Calculated properties

At the PET-OMat-S (machine-learned potential) level, La2 Sb2 Si3 Sn1 (Fmmm, orthorhombic) shows a V/N of 24.1 Å3/atom.
According to LC-ωPBE, Li2MgZnAs2 (P-4m2) has a calculated lowest direct bandgap of 5.760 eV.
According to r2SCAN+SOC, Ag2 S3 Se1 Si1 Sr1 (P1, triclinic) has a ΔE_f of -1.00 eV atom⁻¹.
According to TPSS, Li5Ni (P-62m) has a ΔE_f of 0.12 eV atom⁻¹.
According to evGW0@PBEsol, La1 O3 Sc1 (R3c, rhombohedral) (using the YScO3 cell parameters) has a calculated band gap E_g of 7.11 eV. In experiments on unstrained La1 O3 Sc1 (Pnma), the band gap is 6.0 eV (onset of optical conductivity).
According to MACE-MPA-0+D3(BJ) (machine-learned potential), N (P63/mmc) (at 1.5 GPa) has a lowest optical phonon frequency at Γ (imaginary shown as negative) of -34.58 1/cm.
At the LDA level, Al3 Rh2 Ru1 (P4/mmm, tetragonal) shows a V/N of 12.9 Å3/atom.
According to TPSSh, Bi1 Ir1 Ti1 (F-43m, cubic) has a calculated lowest direct bandgap of 1.320 eV.